Calculations on La$_{3}$RhTe$_{2}$ [I4/mmm] with r2SCAN+SOC yield an atomic volume of 32.4 Å3/atom. With HSE, we obtain for HfTa2W8 [C2/m] an atomic volume of 16.5 Å3/atom. With SevenNet-l3i5 (machine-learned potential), we obtain for HfGeS4 [I41/a] an atomic volume of 19.7 Å3/atom. With rev-vdW-DF2, we obtain for AsCl5 [C2/m] (at 1 GPa) an atomic volume of 24.8 Å3/atom. Calculations on BaCuO$_{6}$I [P312] with GGA-PBEsol yield an atomic volume of 14.7 Å3/atom. With PET-OMat-S (machine-learned potential), we obtain for Co3Fe2Ni2 [Imm2] (at 15 GPa) an atomic volume of 9.8 Å3/atom. Calculations on AgMnSi [P4/nmm] with r²SCAN yield an atomic volume of 15.1 Å3/atom. With GGA-PBEsol, we obtain for C40 vanadium disilicide [P6$_{2}$22] (biaxially strained by +1% in the (11$\bar{2}$0) plane) an atomic volume of 12.6 Å3/atom. In experiments on unstrained VSi2 (P6422), the volume is 12.82 Å³/atom (diffraction). Calculations on CuBSi$_{4}$N$_{4}$ [P$\bar{4}$3m] with r²SCAN yield an atomic volume of 24.6 Å3/atom. Calculations on RuMo2SiN2 [P4mm] with TM yield an atomic volume of 11.3 Å3/atom. Calculations on SiSn [P3m1] (-1.5% biaxial strain in the (0001) plane) with GGA-PBEsol yield an atomic volume of 26.3 Å3/atom. Calculations on Ba$_{2}$FeIr$_{4}$Ge$_{3}$ [P$\bar{4}$m2] with PET-OMat-S (machine-learned potential) yield an atomic volume of 20.1 Å3/atom. With rVV10, we obtain for Cl (chlorine) [I4/mmm] an atomic volume of 23.2 Å3/atom. Measurements on Cl (Cmce) find a volume of 27.89 Å³/atom (55 K, diffraction). With GGA-PBEsol, we obtain for BaYb2NiO5 [Immm] (-0.75% uniaxial strain along [001]) (remark: doubtful) an atomic volume of 12.7 Å3/atom. In experiments on unstrained BaYb2NiO5 (Immm), the volume is 13.11 Å³/atom (diffraction). With HSE12, we obtain for ScMo$_{2}$B$_{6}$ [P6/mmm] an atomic volume of 8.8 Å3/atom. Calculations on AgPS$_{3}$ [Immm] with GGA-PBEsol (remark: doubtful: it relaxed to a cell whose proportions differ from the given one's by over 8%) yield an atomic volume of 23.3 Å3/atom. Experiment gives AgPS3 (C2/m) a volume of 21.13 Å³/atom (diffraction). With MS0, we obtain for MgHf3N [Pm-3m] an atomic volume of 17.4 Å3/atom. Calculations on C$_{4}$H$_{9}$PO$_{4}$S [Pc] with r2SCAN+D3(BJ) yield an atomic volume of 10.6 Å3/atom. With PET-OMAD-S+D3(BJ) (machine-learned potential), we obtain for HfPtSSe$_{3}$ [Cm] an atomic volume of 20.4 Å3/atom. Calculations on K$_{2}$TeBrCl$_{5}$ [I4mm] (+1.2% [100] uniaxial strain) with HSE (remark: doubtful: this method may have relaxed the cell to another structure than the given one) yield an atomic volume of 32.3 Å3/atom. Calculations on Rb2SnCl4 [C2/m] with r²SCAN yield an atomic volume of 31.7 Å3/atom. With HSE, we obtain for CsRbVF$_{2}$Br$_{4}$ [I$\bar{4}$m2] an atomic volume of 33.0 Å3/atom. Calculations on ordered PbS$_{0.25}$Se$_{0.5}$Te$_{0.25}$ [P4/mmm] with LDA yield an atomic volume of 28.0 Å3/atom. With PET-MAD-S 1.6 (machine-learned potential), we obtain for MoRu5 [Cmmm] (at 6 GPa) an atomic volume of 13.6 Å3/atom. With vdW-DF-cx, we obtain for WMn$_{4}$Al [F$\bar{4}$3m] an atomic volume of 11.9 Å3/atom. With r²SCAN, we obtain for PbRuO$_{3}$ [Pnma] (remark: doubtful) an atomic volume of 12.4 Å3/atom. With r²SCAN, we obtain for M-gadolinium niobate (+2% [010] uniaxial strain) an atomic volume of 12.8 Å3/atom. With HSE, we obtain for α-yttrium dicarbide (-1% [110] uniaxial strain) an atomic volume of 13.7 Å3/atom. Experimentally, unstrained YC2 (I4/mmm) has a volume of 13.95 Å³/atom (diffraction). With GGA-PBEsol, we obtain for C11b Cr$_{2}$Al [I4/mmm] (at 2 GPa) an atomic volume of 12.1 Å3/atom. Calculations on Ag$_{2}$Al [Cmcm] with GGA-PBEsol yield an atomic volume of 16.1 Å3/atom. With GGA-PBEsol, we obtain for BaPdAgGa [R3m] an atomic volume of 24.2 Å3/atom. Calculations on Co$_{3}$Ni [P$\bar{6}$m2] with PET-OMat-S (machine-learned potential) yield an atomic volume of 10.8 Å3/atom.